r²SCAN run on CePt2Zn3 [P6/mmm], -1% biaxial strain in the (0001) plane finished: DOS within ~0.2 eV of EF = 1.214 states/eV per atom, spin polarization around the Fermi energy = 59.53 %, highest spin moment of any atom = 0.599 μB, elastic strain energy = 2.028 meV atom⁻¹, average in-plane stress (σxx + σyy)/2 (tensile > 0) = -1.679 GPa
PBEsol run on LiCdSeH [R-3m] finished: calculated Eg^dir = 1.789 eV
PBEsol run on Cu2GeTe3 [Imm2], P = 2 GPa finished: volume per atom = 25.4 A^3/atom
PBEsol run on anti-CdI2-type Ti2O [P-3m1], -0.5% uniaxial deformation along [0001] finished: DOS within ~0.2 eV of EF = 0.361 states/eV per atom, mean Fermi speed = 3.690 10⁵ m/s, elastic strain energy = 0.274 meV atom⁻¹, uniaxial normal stress (compression negative) = -1.459 GPa
MACE-MPA-0+D3(BJ) (machine-learned potential) run on Sr3TiSiO7 [I4mm] finished: volume per atom = 12.1 A^3/atom
PET-OMat-S (machine-learned potential) run on NaLi2MoO4 [I-42m] (remark: doubtful: it relaxed to a cell whose proportions differ from the given one's by over 8%; without LO-TO splitting) finished: highest phonon wavenumber at q = 0 (without LO–TO splitting) = 741 cm^-1
PBEsol run on SmLuSi (samarium lutetium silicide) [I4/mmm] finished: E_form = -0.53 eV per atom
HSE06 run on anticotunnite Li2O, +1.5% (100) biaxial strain finished: maximum first-shell Li–neighbour separation r_max = 2.050 Å, strain perpendicular to the (100) plane = -0.421 %
r²SCAN run on CsPbI3 (cesium lead iodide) [Cmcm], +0.8% (001) biaxial strain finished: a-axis lattice constant = 4.821 Å, unit-cell parameter b = 15.97 Å, cell length c = 12.34 Å, density ρ = 5.040 g/cm³, mean distance to the closest neighbouring atom = 3.377 Å, minimum first-shell distance around Cs = 3.887 Å
r²SCAN+D3(BJ) run on C18H12N4 [P-1], P = 0.5 GPa finished: a-axis lattice constant = 6.303 Å, unit-cell parameter b = 7.398 Å, cell length c = 7.908 Å, density ρ = 1.376 g/cm³, mean distance to the closest neighbouring atom = 1.140 Å, minimum first-shell distance around C = 1.081 Å; vs lab value: C18H12N4 (P-1): a = 6.389, b = 7.608, c = 8.311 Å (single crystal, 295 K, single-crystal X-ray diffraction, on the paper's own axes)
r²SCAN run on AuGeSb [F-43m], +2% uniaxial strain along [110] finished: density ρ = 9.230 g/cm³, mean distance to the closest neighbouring atom = 2.813 Å, minimum first-shell distance around Au = 2.806 Å, maximum first-shell Au–neighbour separation r_max = 2.871 Å, mean ε_trans = -0.829 %
LDA run on Ni2GeSe4 [Fd-3m] finished: DOS within ~0.4 eV of EF = 0.608 states/eV per atom, elastic modulus C11 = 93.99 GPa, elastic modulus C12 = 85.25 GPa, elastic modulus C44 = 35.52 GPa